Calculated properties

W₂Mo₃ (C2/m), -1.5% uniaxial strain along [100] by PBEsol => volume 15.4 Å³/atom
AlB₃N₄ (P-6m2) by HSE06 => theoretical smallest direct gap 3.777 eV
Mo3S4Te2, sheet, -0.8% uniaxial strain along a shortest lattice vector by Stillinger-Weber (force field) => energy relative to the unstrained cell 0.509 meV/atom, uniaxial stress, positive in tension -0.653 N/m
EuZn₂Ge₂ (P4/nmm) by PBE => lattice constant a 4.346 Å, lattice constant c 10.61 Å, density 7.094 g/cm³, mean distance to the nearest neighbour 2.681 Å, shortest distance from Eu to its first shell of neighbours 3.302 Å, longest distance from Eu to its first shell of neighbours 3.434 Å [measured: a = 4.309, c = 10.793 Å (single crystal, single-crystal X-ray diffraction)]
Sr₂Y₂CP₂ (P-6m2) by PBEsol (remark: without LO-TO splitting) => highest zone-center phonon 431 cm-1
FeSi-type RuSi (P213), at 3 GPa by GW (G₀W₀@PBE) (remark: doubtful: the step to a band edge, which was taken from another method's bands, may not hold here) => theoretical smallest direct gap 0.465 eV [measured: RuSi (P213) at ambient pressure: band gap = 0.31 eV (activated resistivity)]
SrSc₂NiO₅ (I4/mcm) by r²SCAN => largest spin moment on one atom 1.520 μB
CoNiSi₄ (C2/m), +3% biaxial strain in the (001) plane, other dimensions held by LDA (remark: doubtful: the average over energy may be far from the value at the Fermi level itself, and can even change the other way) => density of states within about 0.4 eV of the Fermi level 0.212 states/eV per atom